Compound; Symmetry; Case; Theory; Remark; Result; expt.
SnGeSb2Te5; Cm; (010) surface, 6.1 Å film; PBEsol; -; surface energy 0.18 J/m2; -
Bi3SbS3Te3; -; neutral S vacancy defect (next to 4 Bi and 2 Sb) in a sheet, 20-atom cell; PBE; -; "height between the outermost atoms 7.175 Å; mean outward shift of the defect site's first shell of neighbours -0.082 Å; largest shift of a host atom 0.419 Å"; -
GaAlPSb; R3m, rhombohedral; -; PBEsol; without LO-TO splitting; top optical phonon 378 cm-1; -
ordered Ge0.75Sn0.25; C2/m, monoclinic; -; PBEsol; -; "lattice constant a 15.46 Å; lattice constant b 4.157 Å; lattice constant c 7.207 Å"; -
Hf2ZrTiN4Br4; Fmm2; sheet, 2 layers; PBE+D3(BJ); doubtful; ionization energy 6.38 eV; -
Cd2Zn2S3Se; P3m1, trigonal; neutral Se vacancy defect, 32-atom cell, from the pure elements; PBEsol; -; defect formation energy 3.65 eV; -
CoPd; R-3m, rhombohedral; (10-10) surface plane, 3.8 Å film; PBE; doubtful: it includes the strain energy of another functional's geometry; surface energy 1.93 J/m2; -
Pb2ZrTiO6; Amm2; -; PBE; -; "lattice constant a 4.014 Å; lattice constant b 8.008 Å; lattice constant c 8.928 Å; density 7.516 g/cm³; mean distance to the nearest neighbour 2.033 Å; shortest distance between two atoms 1.752 Å"; -
AuMg; -; (110) slab, about 9 Å thick; PBE+D3(BJ); -; work function 4.07 eV; -
PdAu2; I4/mmm, tetragonal; -; PBEsol; -; "density of states within about 0.2 eV of the Fermi level 0.408 states/eV per atom; mean Fermi velocity 7.764 10⁵ m/s"; -
SrCu2Sb2; P4/nmm, tetragonal; (110) surface plane, 6.8 Å film; PBEsol; doubtful; density of states within about 0.2 eV of the Fermi level 0.402 states/eV per atom; -
Sb4SeSTe4; Pm; sheet, 1 layer; optB88-vdW; doubtful; electron affinity 4.64 eV; -
Sc6CdIn; P-6m2; neutral Cd interstitial, 24-atom cell, from the pure elements; PBEsol; -; defect formation energy 1.91 eV; -
Te5Se4; P1, triclinic; Se-site Sb (site 2 of 4), 1 in 16; PET-OMat-S (machine-learned potential); -; substitution energy 0.23 eV; -
ordered PbSe0.2Te0.8; Fmmm, orthorhombic; Pb-site Ag (next to 4 Se and 2 Te), 1 in 15; PBE; doubtful; "net spin moment of the cell 0.334 μB; largest spin moment on one atom 0.096 μB"; -
NbSiC2; P63mc, hexagonal; (10-10) surface plane, 8.2 Å film; LDA; -; surface energy 1.80 J/m2; -
IrCu5; C2/m, monoclinic; (100) surface plane, 12.5 Å film; PBEsol; -; "mean distance to the nearest neighbour 2.521 Å; distance between the film's outermost nuclei 10.46 Å; shortest distance between two atoms 2.494 Å"; -
LiNiO2; I41/amd, tetragonal; (001) surface plane, 8.3 Å film; r2SCAN; -; calculated band gap 0.00 eV; bulk LiNiO2 (R-3m): band gap 0.4 eV (powder)
C; -; sheet, under +2% of biaxial strain in its plane; LDA; doubtful; work function 4.69 eV; -
ordered Al0.5Ga0.5P; Pmmn, orthorhombic; -; PBEsol; -; volume 16.3 Å³/atom; -
In5P2As2Sb; Cm, monoclinic; neutral P-on-As antisite defect (site 2 of 2), 30-atom cell, from the pure elements; PBE; doubtful: it includes the strain energy of another functional's geometry; defect formation energy -0.12 eV; -
MgAgSb; F-43m; -; r2SCAN; -; density of states within about 0.2 eV of the Fermi level 0.120 states/eV per atom; -
ordered Sn0.5Ge0.5O2; P21212, orthorhombic; (010) surface plane, 5.1 Å film; PBE; -; ionization energy 7.40 eV; -
Cs2FI; P4/mbm; Te substituting for I, 1 in 8; LDA; doubtful: it includes the strain energy of another functional's geometry; substitution energy 2.95 eV; -
ordered Zn0.5Hg0.5Te; R3m, rhombohedral; (11-20) surface plane, 11.3 Å film; PBE; -; ionization energy 5.06 eV; -
SrMg2Sb2; P-3m1; Cd substituting for Mg, 1 in 12; PET-OMat-S (machine-learned potential); -; substitution energy 0.57 eV; -
Hf4Al2CN; P-3m1, trigonal; -; PBEsol; -; density of states within about 0.4 eV of the Fermi level 0.332 states/eV per atom; -
vacancy-ordered double perovskite Cs2SnCl6; Fm-3m, cubic; -; HSE06@PBE; -; calculated band gap 4.03 eV; band gap 3.9 eV (vacancy-ordered double perovskite)
Cd2Zn3S4Se; R3m; -; PET-OMat-S+D3(BJ) (machine-learned potential); -; volume 22.3 Å³/atom; -
LiTaO3; C2/m, monoclinic; -; PBEsol; -; "density 6.590 g/cm³; mean distance to the nearest neighbour 1.985 Å; lattice constant a 5.053 Å; lattice constant b 9.564 Å; lattice constant c 5.046 Å; β of the conventional cell 102.9 °"; LiTaO3 (trigonal, R3c): density 7.454 g/cm³ (298 K, X-ray density)
tetragonal YOCl; -; -; SevenNet-0 (machine-learned potential); -; volume 17.4 Å³/atom; volume 16.75 Å³/atom (diffraction)
C14 ZrMn2; -; (10-10) surface plane, 8.4 Å film; PBEsol; -; work function 3.58 eV; -